With r²SCAN, we obtain for orthorhombic CeTiGe₂ in #57 a magnetic moment of 0.00 μB per atom.

With r2SCAN+rVV10, we obtain for monoclinic SnRu₂Se₄ in #4 an E_form of -0.42 eV per atom.

With r²SCAN, we obtain for monoclinic Ta₅C₃ in #8 a magnetic moment of 0.00 μB per atom.

In the lab, LiMnO2 (Pmmn) shows a formation enthalpy of -839.4 kJ/mol (powder, 300 K). Calculations on tetragonal lithium manganese dioxide in #88 with r2SCANh yield an E_form of -2.18 eV per atom.

Calculations on a (0001)-oriented trigonal Rh₂CCl₂ surface in #164 with r²SCAN yield an E_vac − EF of 6.12 eV.

Calculations on monoclinic Cu₆Ni₃W₄S₂₀ in #5 with r2SCAN+rVV10 (remark: the magnetic order is undecided) yield a max. atomic moment of 1.25 Bohr magnetons, a net magnetization of 0.04 T and an abs(P(EF)) of 13 %.

With r²SCAN, we obtain for hexagonal LaHg₂ in #194 a theoretical energy band gap of 0.00 eV.

Calculations on orthorhombic RhGa₃ in #63 with r²SCAN yield a mass density of 8.33 g/cc, a signed distance to the hull of all other phases (positive above) of -1 meV atom⁻¹, an E_coh per atom of 3.94 eV per atom and a total DOS at the Fermi energy of 0.30 per eV per atom.